[r2SCAN+D3(BJ)] alpha-HfNBr: cell volume per atom = 20.9 Å³ per atom; vs observed: volume 21.12 Å³/atom (diffraction)
[PBEsol] orthorhombic NbMoSi (Ima2): formation energy = -0.49 eV/atom
[PET-OMAD-S (machine-learned potential)] rhombohedral ordered SnS0.2Se0.6Te0.2 (R3m): single-crystal elastic constant C44 = 44.36 GPa, ν_VRH = 0.306, polycrystalline longitudinal sound velocity = 3.705 km s⁻¹, S-wave velocity of the polycrystalline material = 1.959 km s⁻¹, Debye temperature from elastic wave velocities = 218.4 K
[OFR2] hcp Ir (P63/mmc), +1.2% biaxial strain parallel to (11-20): cell volume per atom = 14.4 Å³ per atom; vs observed: unstrained Ir (Fm-3m): volume 14.15 Å³/atom (diffraction)
[r2SCAN-L] trigonal Pd2AuInSn (P3m1): near-Fermi-level density of states (DOS, window half-width ≈ 0.2 eV) = 0.430 states/eV per atom
[PBEsol] cubic AlSb (F-43m), -2.4% biaxial strain parallel to (001) (remark: without LO-TO splitting): highest optical phonon frequency at Γ = 324 cm⁻¹; vs observed: unstrained AlSb (F-43m): highest zone-centre phonon 319 cm⁻¹ (infrared reststrahlen reflectivity)
[r²SCAN] hexagonal BiTeF (P63mc), -2% biaxial strain parallel to (0001): strain-induced change in total energy = 6.142 meV per atom, avg. in-plane stress (+ = tension) = -1.800 GPa
[HSE06] α-NaS (P-62m): calculated electronic band gap = 2.01 eV
[HSE12s] CaPd3B (P4mm), +4.5% shear strain between [001] and [110]: calculated electronic band gap = 0.00 eV
[r2SCAN+rVV10] rhombohedral Sn2Cd3SeTe4 (R-3m): lowest optical phonon frequency at Γ (imaginary shown as negative) = 31.74 cm⁻¹
[r²SCAN] Cu4Sn2Se3STe2 (P1): lowest optical phonon frequency at Γ (imaginary shown as negative) = 37.29 cm⁻¹
[vdW-DF] orthorhombic Ti3In (Pmmn) (remark: doubtful: it includes the strain energy of another functional's geometry): formation energy = -0.06 eV/atom
[optB86b-vdW] Ba4SbCl5 (Immm): calculated electronic band gap = 1.26 eV
[LAK] RuCo3Ni2 (P3m1): near-Fermi-level density of states (DOS, window half-width ≈ 0.2 eV) = 0.671 states/eV per atom, spin polarization ratio near the Fermi energy = -30.94 %, largest atomic spin magnetic moment = 1.980 μB
[MS-B86bl] tetragonal YGaSi2 (P4/mmm): near-Fermi-level density of states (DOS, window half-width ≈ 0.2 eV) = 0.367 states/eV per atom
[r²SCAN] rhombohedral CaIn2As2 (R-3m): a-axis length = 4.185 Å, c lattice constant = 26.65 Å, crystal density = 5.170 g/cm³, average distance from each atom to its closest neighbor = 2.770 Å